First-principles data

Within SevenNet-0+D3(BJ) (machine-learned potential), a neutral chlorine vacancy defect (Vac_Cl) in lithium chloride (LiCl) (No. 71) ((110) biaxial strain ε = +1.5%, 54-atom cell, Cl-rich limit) is found to have a defect formation energy of 2.70 eV. Within PBE0, Ge substituting for Al (site 2 of 2) in AlH3 (Pnnm) (8.33% Ge) (remark: doubtful) is found to have a net spin moment of the cell of 0.250 μB and a largest spin moment on one atom of 0.052 μB. Within RPBE, the (010) surface of hafnium titanate (HfTiO4) (No. 18) (thickness t = 10.1 Å) is found to have an electron affinity of 3.80 eV. A 2D slab of W2Se3S (No. 8) (1L nanosheet) was studied in HSE06@PBE, where its calculated smallest direct gap equals 2.077 eV. Within PBE+D2, PdCo (No. 156) is found to have a density of states within about 0.4 eV of the Fermi level of 1.005 states/eV per atom, a spin polarisation near the Fermi level of -65.84 % and a largest spin moment on one atom of 2.018 μB. Measurements on PdCo (alloy, Fm-3m) find an ordered moment of 2 μB (for Co, neutron diffuse scattering). Within GGA-PBEsol, gallium at the silicon position (Ga_Si) in orthorhombic platinum silicide (No. 62) (sublattice concentration 1/16) is found to have a substitution energy of -0.24 eV. Within RPBE, N substituting for C in a sheet of C (1 in 32) (remark: doubtful) is found to have a work function of 3.10 eV. Within SevenNet-0 (machine-learned potential), the (100) surface of titanium orthosilicate (TiSiO4) (No. 65) (thickness t = 12.5 Å) is found to have a surface energy of 0.59 J/m². Yttrium at the niobium position (Y_Nb) (site 2 of 3) in NbSiC2 (No. 156) (sublattice concentration 1/9) was studied in GGA-PBE, where its density of states within about 0.4 eV of the Fermi level equals 0.301 states/eV per atom. Within LDA, the (11-20) surface of zinc oxide (ZnO) (thickness t = 6.6 Å) is found to have an ionization potential of 6.54 eV. When ZnO (P63mc) is measured, the ionisation energy is 8 eV (approximate). Within GGA-PBEsol, a Cr5W2(110) slab (No. 12) (thickness t = 4.0 Å) (remark: doubtful) is found to have a density of states within about 0.2 eV of the Fermi level of 1.153 states/eV per atom. Within GGA-PBE, copper at the zinc position (Cu_Zn) in zinc silicon nitride (ZnSiN2) (No. 160) (at a (0001) biaxial strain of -1% (ordered structure's axes), site fraction 1/7) (remark: doubtful) is found to have a calculated widest gap near the Fermi level of 0.290 eV. Sn4Se5S3 (Cm) was studied in PBE+D3(BJ), where its calculated smallest direct gap equals 0.880 eV. a GaInP2(100) slab (No. 31) (thickness t = 4.0 Å) was studied in HSE06@PBE, where its calculated smallest direct gap equals 2.531 eV. In the lab, bulk Ga0.5In0.5P (alloy, F-43m) shows a band gap of 1.9 eV (298 K, direct, random alloy (disordered Ga/In)). Within PET-OMat-S (machine-learned potential), Ba2TiVO6 (P4/mmm) is found to have a highest zone-centre vibration of the computed cell of 617.7 cm⁻¹. spinel zinc indate (No. 227) was studied in AM05, where its shear modulus (Hill average) equals 57.97 GPa, its Young's modulus (Hill average) equals 153.6 GPa, its elastic constant C11 equals 204.3 GPa, its elastic constant C12 equals 116.6 GPa, its elastic constant C44 equals 69.89 GPa and its Poisson's ratio (Hill average) equals 0.325. a fluorite-type strontium chloride(110) slab (thickness t = 12.2 Å) was studied in r²SCAN, where its mean distance to the nearest neighbour equals 2.963 Å, its distance between the film's outermost nuclei equals 10.02 Å and its shortest distance between two atoms equals 2.879 Å. Within LDA, a thin film exposing the (110) face of iron mononitride (FeN) (about 9 Å thick, with nickel in place of the outermost iron) is found to have a calculated band gap of 0.00 eV. rock-salt PbTe (Fm-3m) was studied in CHGNet 0.3.0 (machine-learned potential), where its volume equals 35.5 Å³ per atom. Measurements on PbTe (Fm-3m) find a volume of 33.73 Å³/atom (diffraction). Within GGA-PBEsol, Pd6Si2Ge (No. 174) is found to have a density of 9.998 g/cm³, a mean distance to the nearest neighbour of 2.472 Å, a lattice constant a of 6.538 Å, a lattice constant c of 3.443 Å, a mean distance from Ge to its 9 nearest neighbours of 2.641 Å and a mean distance from Si to its 9 nearest neighbours of 2.500 Å. Within SevenNet-0 (machine-learned potential), ScInLa2O6 (No. 146) (remark: doubtful: the cell and its end members may not have kept one structure) is found to have an energy of mixing from In3ScO6 and La3ScO6 in the R3 structure of -52.29 meV/atom. Within GGA-PBE, an α-cristobalite silica(001) slab (No. 92) (thickness t = 7.1 Å) is found to have an electron affinity of 4.55 eV. In experiments on SiO2 (amorphous), the electron affinity is 0.9 eV (300 K, approximate). A thin film exposing the (110) face of cerium monotelluride (CeTe) (thickness: approx. 8 Å) was studied in LDA, where its lattice constant a equals 3.756 Å, its lattice constant b equals 5.312 Å, its mean distance to the nearest neighbour equals 3.192 Å and its height between the outermost atoms equals 5.503 Å. AlB3SbAs3 (R3m) was studied in GGA-PBEsol, where its density equals 4.950 g/cm³, its mean distance to the nearest neighbour equals 2.185 Å, its lattice constant a equals 7.295 Å, its lattice constant c equals 8.864 Å, its mean distance from Sb to its 4 nearest neighbours equals 2.323 Å and its mean distance from As to its 4 nearest neighbours equals 2.203 Å. A sheet of Al3BN4 was studied in PBE+D3, where its energy of formation equals -0.75 eV per atom. a B20 AlPt(001) slab (No. 198) (thickness t = 12.2 Å) was studied in GGA-PBEsol, where its density of states within about 0.2 eV of the Fermi level equals 0.244 states/eV per atom. In substituting for Sb in Th2SbN2 (I4/mmm) (under -2% of biaxial strain in the (001) plane, 1 in 5) was studied in MACE-MPA-0 (machine-learned potential), where its substitution energy equals 0.81 eV. Within GGA-PBEsol, a neutral native hydrogen interstitial (H_i) in PdLi2H4 (No. 139) (28-atom supercell) is found to have a largest shift of a host atom of 0.491 Å. Within GLLB-SC, Zn2SSe (No. 160) is found to have a calculated smallest direct gap of 2.690 eV. Chlorine at the nitrogen position (Cl_N) in Hf4C3N (No. 123) (+1.6% biaxial strain in the (001) plane, 1/4 doping) was studied in GGA-PBE, where its density of states within about 0.4 eV of the Fermi level equals 0.191 states/eV per atom. A thin film exposing the (001) face of Al5Cu (thickness ≈ 13 Å, indexed as {111} in the underlying cubic cell, Mg substituted for the outermost Al) was studied in RPBE (remark: doubtful), where its density of states within about 0.2 eV of the Fermi level equals 0.359 states/eV per atom. Within BLYP, molybdenum dioxide (MoO2) (No. 227) is found to have an energy of formation of -1.72 eV per atom. Experimentally, MoO2 (P21/c) has a formation enthalpy of -142.8 kcal/mol.